How well do first-principles methods describe Na4SnTe4 (P212121)?

Density: lab: 4.15 g/cm³ (orthorhombic, direct density measurement); 4.097 g/cm³ (orthorhombic, X-ray density) | calculated: r²SCAN+rVV10 4.21 g/cm³
Volume: lab: 32.46 Å³/atom (diffraction) | calculated: r²SCAN+rVV10 31.57 Å³/atom